Simulation summary

Formula  Space group  Case  Method  Remark  Result  expt.
InAlPAs  P-4m2  -  PET-OMAD-S (machine-learned potential)  without LO-TO splitting  highest optical phonon frequency at Γ 403 cm^-1  -
Al4BAs5  R3m  -  r²SCAN  -  cell volume per atom 21.1 Å³ per atom  -
Ti3Ga5  Pmmm  -  HSE  -  DOS within ~0.2 eV of E_F 0.387 states/eV per atom; arithmetic mean of the Voigt and Reuss shear moduli 80.12 GPa; polycrystalline Young's modulus (Hill) 196.4 GPa; VRH Poisson's ratio 0.225; polycrystalline longitudinal sound velocity 5.857 km/s; polycrystalline shear wave velocity 3.487 km/s  -
Mo2O2IBr3  P1  -  HSE  -  spin polarization around the Fermi energy 21.84 %  -
Mg2In3GaO8  R-3m  (11-20) in-plane biaxial strain of -3.6%  r2SCAN+D4  -  cell volume per atom 11.6 Å³ per atom  -
ZrMoNbN3  P3m1  -  GGA-PBEsol  -  cell volume per atom 10.7 Å³ per atom  -
InSnP  F-43m  -  GGA-PBEsol  doubtful  lowest zone-center optical phonon frequency (negative if imaginary) -30.90 cm^-1  -
Ta2TiW5  Pmm2  -  GGA-PBEsol  -  electrical resistivity at 300 K 61.3 μΩ·cm  -
AgCuGa4  P4/mmm  -  LDA (VWN)  -  DOS within ~0.2 eV of E_F 0.290 states/eV per atom  -
MoW2Ru9  P-3m1  -  HSE  -  lowest zone-center optical phonon frequency (negative if imaginary) 96.48 cm^-1  -
Co2FeAl  Fm-3m  -1% biaxial strain in the (001) plane  r²SCAN  without LO-TO splitting  highest optical phonon frequency at Γ 369 cm^-1  -
La2AuCuGe2  P-6m2  -  HSE  -  cell volume per atom 23.1 Å³ per atom  -
BaSr5SSe3Te2  Cm  -1.6% axial strain in the [100] direction  HSE  -  lowest zone-center optical phonon frequency (negative if imaginary) 49.71 cm^-1  -
Ni2Ge  P63/mmc  +1% biaxial strain in the (11-20) plane  GGA-PBEsol  -  DOS within ~0.2 eV of E_F 0.617 states/eV per atom; total energy per atom referenced to zero strain 1.807 meV atom⁻¹; mean in-plane normal stress in the tension-positive convention 2.299 GPa  -
VWIrCu  Pmmm  -  PET-OMat-S (machine-learned potential)  -  cell volume per atom 13.9 Å³ per atom  -
CoPt2Sn  P4/mmm  -  PET-OMat-S (machine-learned potential)  not the ground state  cell volume per atom 15.6 Å³ per atom  -
MgTlF3 fluoroperovskite  -  P = 4 GPa  GGA-PBEsol  without LO-TO splitting  highest optical phonon frequency at Γ 442 cm^-1  -
KIrS2  R3m  -1.5% axial strain in the [0001] direction  SCAN  -  cell volume per atom 19.7 Å³ per atom  -
NbTa2Mo5  I4/mmm  -  r²SCAN  -  cell volume per atom 16.4 Å³ per atom  -
NaAu3TiS4  P-43m  -  r²SCAN  -  formation energy -0.69 eV atom⁻¹  -
Ba2LaRuO6  R-3  -  r2SCAN+rVV10  not the ground state  largest local magnetic moment (spin contribution) 2.088 μ_B  Ba2LaRuO6 (P-1): ordered moment 1.96 μB (powder, for Ru, neutron diffraction)
Sr2HgP2  I4/mmm  -  BLYP  -  formation energy -1.01 eV atom⁻¹  -
ZrAgInAl  Pmmm  -  GGA-PBEsol  -  formation energy -0.34 eV atom⁻¹  -
Cu3Ag  Cmmm  -  GGA-PBEsol  -  DOS within ~0.2 eV of E_F 0.295 states/eV per atom; average electron speed at the Fermi level 9.714 10⁵ m/s  -